Calculated properties

[r²SCAN] GaAl2In3Sb6 (P31m): longitudinal sound velocity vl (polycrystalline) = 4.046 km s⁻¹, transverse sound velocity vt of the polycrystalline aggregate = 2.280 km s⁻¹, θD from the mean sound velocity = 237.4 K
[PBEsol] L21 FeCo2Si, Zn dopant on a Co site, site fraction 1/16: average DOS within approximately ±0.4 eV of the Fermi level = 1.059 states/eV per atom, spin polarization near EF = -65.54 %, total magnetic moment per cell = 40.41 μB, largest local spin magnetic moment μ_spin = 2.711 μB
[r²SCAN] Cu2ZnSiSTe3 (Cm), Ga substituting for Zn, 1 in 4: ΔE_sub = 1.03 eV
[r2SCAN+SOC] Mo4C3 (R3m): average DOS within approximately ±0.2 eV of the Fermi level = 0.509 states/eV per atom
[r2SCAN+D3(BJ)] Mo2W2S5Te3 (P3m1), Bi dopant on a Te site (site 3 of 3), site fraction 1/9: ΔE_sub = 1.30 eV
[PBEsol] AlCo2Ge2 (P-3m1), neutral Al vacancy, simulation box of 30 atoms: average DOS within approximately ±0.4 eV of the Fermi level = 0.591 states/eV per atom
[r²SCAN] CoSrGe2 (11-20) (R-3m), t_film = 8.0 Å: computed bandgap = 0.00 eV
[r²SCAN] SnPt5 (C2/m): unit cell dimension a = 8.750 Å, lattice parameter b = 4.060 Å, c-axis lattice parameter = 5.633 Å, ρ_calc = 18.96 g cm⁻³, ⟨dNN⟩ = 2.790 Å, lattice parameter β (conventional cell) = 106.7 degrees
[HSE06] Pd7Mo (Fmmm), Cu dopant on a Pd site (next to 2 Mo and 10 Pd), site fraction 1/28: average DOS within approximately ±0.4 eV of the Fermi level = 0.608 states/eV per atom
[r²SCAN] Co3Ti, slab model of the (0001) surface, roughly 8 angstroms thick (remark: doubtful): net spin moment = 0.77 μ_B/atom
[PBEsol] Ag2In2SiS6 (Cc), Al substituting for Si, 1 in 4: ΔE_sub = 0.29 eV
[HSE06] Ag2MnSiS4 (I-42m): VRH shear modulus G = 19.25 GPa, aggregate Young's modulus Y (VRH) = 52.24 GPa, C11 = 77.68 GPa, C12 = 53.97 GPa, C13 = 50.77 GPa, C33 = 80.44 GPa
[r²SCAN] cubic Gd2O3: largest local spin magnetic moment μ_spin = 6.862 μB
[HISS] V2TiBaO8 (C2/m), P dopant on an O site (site 1 of 3), site fraction 1/32 (remark: doubtful): computed maximum bandgap in the neighbourhood of the Fermi energy = 1.239 eV
[SOGGA] TlCs2Cl5 (100) (I4mm), t_film = 19.3 Å: computed direct band gap = 2.448 eV
[HSE06] SrPdZnGa2 (I-4m2), (100) surface, 8.7 Å film (remark: doubtful): average DOS within approximately ±0.2 eV of the Fermi level = 0.501 states/eV per atom
[r2SCAN+SOC] Zr2Mo3Ge4 (P21/c), (100) surface, 12.8 Å film (remark: doubtful: it includes the strain energy of another functional's geometry): surface energy γ = 1.63 J m⁻²
[HSE06] La3SnO3 (C2/m), In substituting for Sn, 1 in 4 (remark: doubtful: the average over energy may be far from the value at the Fermi level itself, and can even change the other way): average DOS within approximately ±0.4 eV of the Fermi level = 0.118 states/eV per atom
[PBEsol+D3(BJ)] BiMgCa, slab model of the (100) surface, slab thickness of about 9 Å, surface indexed in the ordered cell: average DOS within approximately ±0.2 eV of the Fermi level = 0.342 states/eV per atom
[optPBE-vdW] NiPt5As (Pmmm), Pb dopant on an As site, site fraction 1/4: average DOS within approximately ±0.4 eV of the Fermi level = 1.134 states/eV per atom, total magnetic moment per cell = 0.000 μB, largest local spin magnetic moment μ_spin = 0.513 μB
[r²SCAN] Rb2GeBr2I2 (I4/mmm), (001) surface, 9.1 Å film: computed direct band gap = 1.352 eV
[PBEsol] Ag5Pd (Cmmm), Ni dopant on a Pd site, site fraction 1/6: ΔE_sub = 0.97 eV
[r²SCAN] Sn2Au3Mg8 (010) (Cmmm), t_film = 6.8 Å: surface energy γ = 0.82 J m⁻²
[PBEsol] K2HSBr (010) (P21/m), t_film = 12.0 Å: E_vac − E_VBM = 4.85 eV
[GW (G0W0@r2SCAN)] LiAlSe2 (I-42d), Ge substituting for Al, 10% Ge: computed maximum bandgap in the neighbourhood of the Fermi energy = 1.981 eV, computed occupied-unoccupied gap = 1.345 eV [measured: undoped LiAlSe2 (Pna21): band gap 3.6 eV (powder, optical band gap)]
[HSE06] t-ZrO2, Re dopant on a Zr site, site fraction 1/16: computed maximum bandgap in the neighbourhood of the Fermi energy = 2.022 eV, computed occupied-unoccupied gap = 1.861 eV, total magnetic moment per cell = 1 μB [measured: undoped ZrO2 (tetragonal, P42/nmc): band gap 5.78 eV (direct)]
[r²SCAN] MgPd2Zn (P4/mmm), (110) surface, 8.3 Å film: surface energy γ = 1.34 J m⁻²
[TPSS] W (Im-3m): average DOS within approximately ±0.4 eV of the Fermi level = 0.498 states/eV per atom
[r²SCAN] Zn2SiO4-V, Mg dopant on a Zn site (site 3 of 3), site fraction 1/8: ΔE_sub = -3.02 eV
[PBEsol] ScVPd14 (P4/mmm), neutral Pd vacancy (site 4 of 5), 32-atom cell: average DOS within approximately ±0.4 eV of the Fermi level = 1.107 states/eV per atom, spin polarization near EF = 3.28 %, total magnetic moment per cell = 0.541 μB, largest local spin magnetic moment μ_spin = 0.282 μB
[PBEsol] InAgSr3, slab model of the (001) surface, approximately 11 Å in thickness, {110}-oriented in the parent tetragonal frame, tin in place of the outermost indium: ⟨dNN⟩ = 3.253 Å, thickness d from the bottommost to the topmost atom = 8.558 Å, minimum distance d_min from a substitution site to any atom in the rest of the slab = 3.307 Å
[WC] AlB2 (P6/mmm), (11-20) surface, 7.5 Å film (remark: doubtful: it includes the strain energy of another functional's geometry): surface energy γ = 2.25 J m⁻²